Benchmark for La3Te4 (I-43d)

### Grüneisen parameter at 300 K
| source | value | notes |
|---|---|---|
| experiment | 1.76 | 295 K, experimental thermodynamic value from Delaire et al. 2009 |
| PBEsol, quasi-harmonic to first order | 1.96 | calculated |
| r²SCAN+rVV10 | 2.04 | calculated |
| r²SCAN, quasi-harmonic to first order | 2.17 | calculated |
| a learned potential, quasi-harmonic to first order, on a structure that the potential relaxed and DFT didn't | 2.06 | calculated |

### Debye temperature
| source | value | notes |
|---|---|---|
| experiment | 205 K | calorimetric, low-temperature heat capacity |
| DFT (PBE) | 192 K | calculated |
| RPBE | 175 K | calculated |
| vdW-DF2 | 135 K | calculated |
| optB86b-vdW | 206 K | calculated |
| vdW-DF3-opt2 | 207 K | calculated |
| DFT-LDA | 221 K | calculated |
| DFT (PBEsol) | 213 K | calculated |
| revPBE | 180 K | calculated |
| r2SCAN meta-GGA | 187 K | calculated |
| HSE06 hybrid DFT | 189 K | calculated |
| r²SCANh | 180 K | calculated |
| PBE+D3 | 212 K | calculated |
| PBE0 | 171 K | calculated |
| vdW-DF-cx | 213 K | calculated |

### Resistivity at 300 K
| source | value | notes |
|---|---|---|
| experiment | 250 μΩ cm | 300 K |
| experiment | 360 μΩ cm | polycrystal, 295 K, PPMS transport measurement |
| PBEsol + spin-orbit coupling | 190 μΩ cm | calculated |
| r2SCAN meta-GGA | 260 μΩ cm | calculated |
| the Boltzmann equation for a metal (on r²SCAN's electron-phonon coupling, with PBEsol's spin-orbit correction) | 271.7 μΩ cm | calculated |

### Volume
| source | value | notes |
|---|---|---|
| experiment | 31.79 Å³/atom | diffraction |
| SCAN | 32.51 Å³/atom | calculated |
| r²SCAN+D3 | 32.08 Å³/atom | calculated |
| PBE0 | 32.12 Å³/atom | calculated |
| DFT-LDA | 30.14 Å³/atom | calculated |
| optB88-vdW | 32.53 Å³/atom | calculated |
| r2SCAN meta-GGA | 32.75 Å³/atom | calculated |
| HSE06 hybrid DFT | 31.91 Å³/atom | calculated |
| AM05 | 30.98 Å³/atom | calculated |
| DFT (PBEsol) | 30.85 Å³/atom | calculated |
| optB86b-vdW | 31.74 Å³/atom | calculated |
| DFT (PBE) | 32.51 Å³/atom | calculated |
| revPBE+D3 | 30.61 Å³/atom | calculated |
| rVV10 | 33.54 Å³/atom | calculated |
| vdW-DF3-opt2 | 31.66 Å³/atom | calculated |

### Lattice constant a
| source | value | notes |
|---|---|---|
| experiment | 9.626 Å | cubic Th3P4 type, 300 K, powder XRD Rietveld |
| experiment | 9.619 Å | diffraction |
| PBE+D3 | 9.548 Å | calculated |
| DFT-LDA | 9.45 Å | calculated |
| SCAN | 9.692 Å | calculated |
| PBE0 | 9.653 Å | calculated |
| DFT (PBE) | 9.69 Å | calculated |
| DFT (PBEsol) | 9.525 Å | calculated |
| revPBE | 9.764 Å | calculated |
| BEEF-vdW | 9.762 Å | calculated |
| optB88-vdW | 9.694 Å | calculated |
| r2SCAN meta-GGA | 9.716 Å | calculated |
| vdW-DF3-opt2 | 9.606 Å | calculated |
| r²SCAN0 | 9.686 Å | calculated |
| rev-vdW-DF2 | 9.623 Å | calculated |
| HSE06 hybrid DFT | 9.631 Å | calculated |

### Bulk modulus
| source | value | notes |
|---|---|---|
| experiment | 50 GPa | experimental value quoted in Table 1 |
| DFT (PBEsol) | 59 GPa | calculated |
| r²SCAN+rVV10 | 57 GPa | calculated |
| r2SCAN meta-GGA | 54 GPa | calculated |